crystal & symmetry & system & experiment & functional & remark & result \\
\hline
antifluorite magnesium stannide & - & at p = 3 GPa & Mg2Sn (Fm-3m) at ambient pressure: band gap 0.35 eV (an indirect gap, extrapolated to 0 K) & PBE0 & - & calculated band gap 0.90 eV \\
GeC₂O₆ & C222 & - & - & PBE+U & doubtful & reciprocal of the direction-averaged inverse hole effective mass 2.205 m_e \\
ordered Sn₀.₁₂₅Si₀.₈₇₅C & P3m1 & - & - & GFN1-xTB (tight binding) & - & reciprocal of the direction-averaged inverse hole effective mass 1.731 m_e \\
Nb₆CN₂ & P312 & - & - & PET-MAD-S 1.6 (machine-learned potential) & - & second-order elastic constant C44 92.45 GPa \\
Nb₃Co₂NiSi₃ & P3m1 & - & - & DFT (LDA) & - & mean atomic volume 14.4 Å³/atom \\
Ba₂InSbO₆ & P4/mmm & - & - & HSEsol & doubtful: the step to a band edge, which was taken from another method's bands, may not hold here & calculated smallest direct gap 2.533 eV \\
Ti₃NbSi₈ & C222 & - & - & optB86b-vdW & - & density of states within about 0.4 eV of the Fermi energy 0.293 states/eV per atom \\
Sr₂ZrHfO₆ & P4/mmm & - & - & PW91 & - & calculated smallest direct gap 3.803 eV \\
ordered TiSi₀.₅Ge₀.₅ & C2/m & +2% biaxial (001) strain at constant perpendicular cell length & - & PET-MAD-S 1.6 (machine-learned potential) & - & lowest zone-centre optic mode frequency (negative when imaginary) 37.39 cm-1 \\
Sr2Br3I & P-6m2 & - & - & GLLB-SC & - & calculated band gap 6.92 eV \\
Sr₂Hg₄CdIn & R3̄m & uniaxial strain ∥ [11̄00]: -0.8% & - & DFT-PBEsol & - & density of states within about 0.2 eV of the Fermi energy 0.426 states/eV per atom; strain energy Es 0.133 meV atom⁻¹; stress along the uniaxial loading direction (positive for tension) -0.303 GPa \\
PbTiO₂Te & P4mm & - & - & WC & - & calculated smallest direct gap 0.705 eV \\
NaMgAlSe₃ & C2/c & - & - & DFT-r2SCAN & - & calculated band gap 1.91 eV \\
MgSO4 & Cmcm & +2.4% uniaxial strain along [010], other dimensions held & - & DFT-PBEsol & - & calculated band gap 5.50 eV \\
CrMoN₂ & P6̄m2 & - & - & MACE-MPA-0 (machine-learned potential) & not the ground state; without LO-TO splitting & highest Γ-point phonon frequency 471 cm-1 \\
Mn₂AlSb & P2₁ & (100)-plane biaxial strain: +1.6% & - & PET-OMat-S (machine-learned potential) & - & mean atomic volume 15.9 Å³/atom \\
dicesium trisulfide & Cmc2₁ & - & density 3.47 g/cm³, a = 7.712, b = 10.939, c = 8.111 Å (diffraction, on the paper's own axes) & DFT-PBEsol & - & volumetric mass density 3.630 g/cm³; mean nearest-neighbor separation 2.603 Å; unit cell dimension a 7.570 Å; b lattice parameter 10.99 Å; lattice constant c 7.961 Å; average first-shell bond length around the S site 2.083 Å \\
SnMoO₄F₂ & Pmmm & at p = 6 GPa & - & DFT-PBE & - & unit cell dimension a 3.805 Å; b lattice parameter 4.067 Å; lattice constant c 7.739 Å; volumetric mass density 4.391 g/cm³; mean nearest-neighbor separation 1.897 Å; shortest bond length from F to its first coordination sphere 2.033 Å \\
Pb₂GaSbO₆ & P4/mmm & - & - & HSE06@PBE & - & calculated smallest direct gap 1.923 eV \\
MnFeCo₃Ni₃ & R3̄m & (0001)-plane biaxial strain: +1.6% & - & DFT-PBEsol & - & magnetization M 1.45 μB/atom \\
Ga₂AlP₃ & Imm2 & - & - & DFT-PBEsol & - & unit cell dimension a 3.853 Å; b lattice parameter 11.56 Å; lattice constant c 5.447 Å; volumetric mass density 3.550 g/cm³; mean nearest-neighbor separation 2.357 Å \\
Pb₂PH & P3m1 & - & - & vdW-DF-cx & - & ΔEf 0.24 eV atom⁻¹ \\
Al₅P₃AsSb & R3m & - & - & DFT-r2SCAN & - & mean atomic volume 22.6 Å³/atom \\
Cu₂InScO₄ & P3̄m1 & using the Cu₂InAlO₄ cell parameters & - & HSEsol & - & calculated band gap 2.31 eV \\
MgCdSn₂O₄ & Pm & at p = 4 GPa & - & r2SCAN+D3(BJ) & - & calculated band gap 0.54 eV \\
hexagonal tungsten carbide & P6̄m2 & - & volume 10.32 Å³/atom (diffraction) & DFT (LDA) & - & mean atomic volume 10.1 Å³/atom \\
GeSi3O8 & Immm & +1.5% biaxial strain in the (001) plane & - & HSE06@PBE & - & calculated band gap 5.53 eV \\
PbZrS₃ & Pnma & -3.6% biaxial (010) strain at constant perpendicular cell length & - & PET-OMAD-S (machine-learned potential) & - & strain energy Es 15.77 meV atom⁻¹; mean biaxial stress (tension positive) -3.464 GPa \\
HgGeSe3 & - & sheet & - & PBEsol+D3(BJ) & doubtful & E_vac − EF 5.82 eV \\
CuFePt₃Ni₃ & P4̄m2 & - & - & DFT-PBE & - & density of states within about 0.2 eV of the Fermi energy 0.866 states/eV per atom; spin polarisation near the Fermi level -33.82 %; maximum local spin moment 3.011 μ_B \\
ordered Hf₁.₅Zr₀.₅N & Amm2 & - & - & DFT-PBEsol & - & mean atomic volume 15.2 Å³/atom \\
BaCdF₂Cl₂ & R3̄m & - & - & SCAN & - & calculated smallest direct gap 3.632 eV \\